First-principles data

crystal & symmetry & case & functional & volume per atom [Å³/atom] & observed \\
\hline
Tl$_3$NSe$_3$ & No. 160 & - & SevenNet-l3i5 (machine-learned potential) & 27.2 & - \\
Ba2Zr6BCl17 & I4/m & at 1 GPa & MACE-MPA-0+D3(BJ) (machine-learned potential) & 24.3 & Ba2Zr6BCl17 (I4/m) at ambient pressure: volume = 25.01 Å³/atom (diffraction) \\
ZrTa3Nb4N8 & P3m1 & at 9 GPa & r²SCAN & 10.5 & - \\
Ba$_2$SrTi$_3$O$_9$ & No. 99 & - & DFT-LDA & 12.1 & - \\
K2NiF4-type Ba$_2$RuO$_4$ & - & -2% uniaxial deformation along [100] & MACE-MPA-0 (machine-learned potential) & 15.8 & - \\
CoCu & No. 12 & - & MACE-MPA-0 (machine-learned potential) & 11.5 & - \\
Bi2TiAlO6 & #225 & at a pressure of 6 GPa & r²SCAN & 11.1 & - \\
ScZnInO4 & R3m & - & MACE-MPA-0+D3(BJ) (machine-learned potential) & 12.8 & - \\
LaIn3 & Pm-3m & - & GGA-PBEsol & 25.9 & - \\
Pb$_3$HfTi$_2$O$_9$ & No. 123 & - & GGA-PBE & 13.2 & - \\
Ba2Sn2Se3S & I4/mmm & at 1 GPa & DFT-LDA & 28.8 & - \\
ZnSnO$_3$ & No. 12 & +0.8% isotropic strain within the (100) plane & rigid-ion Morse (force field) & 12.2 & - \\
LiInTe$_2$ & No. 156 & +0.75% isotropic strain within the (0001) plane & PET-MAD-S 1.6 (machine-learned potential) & 33.2 & - \\
As$_2$SeTe$_2$ & No. 12 & - & PBE+D3(BJ) & 25.6 & - \\
ScNi$_4$Zn$_8$ & No. 139 & - & GGA-PBE & 13.9 & - \\
Nb$_6$Ni$_6$C & No. 227 & - & GGA-PBE & 13.6 & - \\
CdSb & No. 47 & - & GGA-PBE & 27.4 & CdSb (Pbca): volume = 28.46 Å³/atom (diffraction) \\
KNa$_2$Cl$_3$ & No. 71 & +2% uniaxial deformation along [100] & DFT-LDA & 23.3 & - \\
NaLiSn$_4$As$_4$ & No. 10 & +1.6% isotropic strain within the (001) plane & PET-OMAD-S (machine-learned potential) & 24.7 & - \\
Co$_5$Pt$_2$Cu & No. 156 & +1% isotropic strain within the (0001) plane & EAM (force field) & 12.2 & - \\
V2Ir3Cu3 & P-4m2 & at 5 GPa & PET-OMat-S (machine-learned potential) & 12.9 & - \\
CaZnO$_2$ & No. 115 & - & SevenNet-l3i5 (machine-learned potential) & 15.0 & - \\
ordered CrSe$_{0.5}$Te$_{0.5}$ & No. 38 & - & GGA-PBEsol & 19.3 & - \\
stannite Cu2CdSnSe4 & I-42m & -0.5% biaxial strain in the (001) plane & DFT-LDA & 23.4 & unstrained Cu2CdSnSe4 (I-42m): volume = 24.26 Å³/atom (diffraction) \\